{"formula": "Al3ScN4", "sg": "Amm2, No. 38", "xc": "HSE06", "calculated band gap [eV]": 4.12}
{"formula": "Ta3Mg5N8", "sg": "R-3m, No. 166", "xc": "r2SCAN", "shear modulus [GPa]": 157, "Young's modulus [GPa]": 378}
{"formula": "Na3SbO4", "sg": "P2/c, No. 13", "xc": "r2SCAN", "volume [Å³ per atom]": 12.1, "experimental value": "volume 12.21 Å³/atom (diffraction)"}
{"formula": "EuGe2-type CaSi2", "xc": "r2SCAN", "bulk modulus [GPa]": 65}
{"formula": "GaNi7As2", "sg": "I4/mmm, No. 139", "xc": "r2SCAN", "density [g/cm³]": 8.50, "energy above competing phases [meV/atom]": 23, "cohesive energy [eV/atom]": 4.37, "states at Fermi level [per eV per atom]": 0.35}
{"formula": "crichtonite-type Ti18Mn3BaO38", "xc": "r²SCAN+U", "remark": "the magnetic order is undecided", "net magnetic moment [μB per atom]": 0.18}
{"formula": "Na3BS3", "sg": "C2/c, No. 15", "xc": "r²SCAN+rVV10", "density [g/cm³]": 2.09, "energy above competing phases [meV/atom]": -67, "cohesive energy [eV/atom]": 3.83}
{"formula": "monoclinic AlGaO3", "sg": "C2/m, No. 12", "xc": "G₀W₀@r²SCAN (with r²SCAN's spin-orbit coupling added)", "calculated least direct gap by G0W0 with spin-orbit coupling [eV]": 6.34, "calculated excess of the least direct gap over the band gap by G0W0 with spin-orbit coupling [eV]": 0.13}
{"formula": "Sr2ZnTeO6", "sg": "C2/m", "xc": "AFQMC on cohesion (with the RPA's size correction)", "cohesive energy by AFQMC [eV per atom]": 4.611, "share of the cohesive energy that comes from correlation [%]": 44}
{"formula": "In2GeS", "sg": "I-42d, No. 122", "xc": "AFQMC on the volume (with the RPA's size correction)", "volume by AFQMC [Å³ per atom]": 27.18, "correction by AFQMC to the volume [%]": -2.2, "bulk modulus by AFQMC [GPa]": 60}
{"formula": "SnVO4", "sg": "I41md", "case": "start: HSE06", "xc": "spin-polarised G₀W₀@HSE06 (with r²SCAN+U's spin-orbit coupling added)", "band gap by G0W0 from HSE06 with spin-orbit coupling [eV]": 2.83, "splitting of the conduction edge between the spins by G0W0 from HSE06 with spin-orbit coupling [eV]": 0.00, "margin from the conduction edge up to the lowest empty d level by G0W0 from HSE06 with spin-orbit coupling [eV]": 0.00}
{"formula": "Ba4SbAsO", "sg": "I4mm", "xc": "r²SCAN+rVV10", "bulk modulus [GPa]": 39}
{"formula": "Fe6Ge5", "sg": "C2/m", "case": "(001) surface", "xc": "r2SCAN", "surface energy [J/m²]": 1.29}
{"formula": "(001) GaMnGe surface", "sg": "P4/nmm, No. 129", "xc": "r2SCAN", "work function [eV]": 4.78}
{"formula": "V2TiO6", "sg": "P4_2/mnm, No. 136", "xc": "HSE06", "formation energy [eV per atom]": -2.76}
{"formula": "(110) Zn3Ti3C surface", "sg": "Fd-3m, No. 227", "xc": "r2SCAN", "surface energy [J/m²]": 2.16}
{"formula": "(11-20) Hg3Gd surface", "sg": "P6_3/mmc, No. 194", "xc": "r2SCAN", "surface energy [J/m²]": 0.73}
{"formula": "Sc4SbTe3", "sg": "P6_3/mmc, No. 194", "xc": "r2SCAN", "shear modulus [GPa]": 40, "Young's modulus [GPa]": 100}
{"formula": "Co2Ge", "sg": "P-3m1, No. 164", "xc": "r2SCAN", "largest atomic moment [μB]": 1.68, "magnetisation [T]": 0.80, "size of the spin polarisation at Fermi level [%]": 37, "lead of parallel spins over the best other order [meV per magnetic atom]": 51.4}
{"formula": "Al2SbAs", "sg": "I-42d", "xc": "vdW-DF-cx", "calculated least direct gap [eV]": 1.24}
{"formula": "RuIrO4", "sg": "Cmmm", "xc": "r2SCAN", "shear modulus [GPa]": 108, "Young's modulus [GPa]": 288}
{"formula": "YNiAl2", "sg": "Cmcm", "xc": "r2SCAN", "volume [Å³ per atom]": 17.7}
{"formula": "Bi2SrO6", "sg": "P-31m, No. 162", "xc": "AFQMC on cohesion (with the RPA's size correction)", "cohesive energy by AFQMC [eV per atom]": 4.04, "share of the cohesive energy that comes from correlation [%]": 61.1}
{"formula": "Ta6Mo5Mn", "sg": "Immm", "xc": "r2SCAN", "density [g/cm³]": 13.61, "energy above competing phases [meV/atom]": 25, "cohesive energy [eV/atom]": 6.76, "states at Fermi level [per eV per atom]": 0.63}
{"formula": "ZnNi9O10", "sg": "P-1", "case": "(2-21) surface", "xc": "r2SCAN", "ionization potential [eV]": 4.76}
{"formula": "Ni7Fe2Ce3", "sg": "R-3m, No. 166", "xc": "r2SCAN", "calculated band gap [eV]": 0.00}
{"formula": "PrCuSn2", "sg": "Cmcm", "xc": "r2SCAN", "formation energy [eV per atom]": -0.54}
{"formula": "Sn3S4", "sg": "C2/m, No. 12", "xc": "r²SCAN+rVV10", "bulk modulus [GPa]": 40}
{"formula": "Sn5Se6", "sg": "C2/m, No. 12", "xc": "r2SCAN", "formation energy [eV per atom]": -0.40}
{"formula": "VHoO3", "sg": "Pnma, No. 62", "xc": "r²SCAN+DMFT on the frontier bands at 600 K, paramagnetic", "remark": "4f levels left out; 4f moments left out", "gap of the paramagnet by DMFT on the frontier bands [eV]": 1.71, "lasting local moment by DMFT on the frontier bands [μB]": 2}
{"formula": "ZrSe5", "sg": "Cmcm, No. 63", "xc": "rev-vdW-DF2", "density [g/cm³]": 5.13, "energy above competing phases [meV/atom]": 20, "states at Fermi level [per eV per atom]": 0.01}
{"formula": "Al2Fe15Nd2", "sg": "R-3m, No. 166", "xc": "r2SCAN", "remark": "4f moments left out", "largest atomic moment [μB]": 2.81, "magnetisation [T]": 1.58, "size of the spin polarisation at Fermi level [%]": 59, "lead of parallel spins over the best other order [meV per magnetic atom]": 99}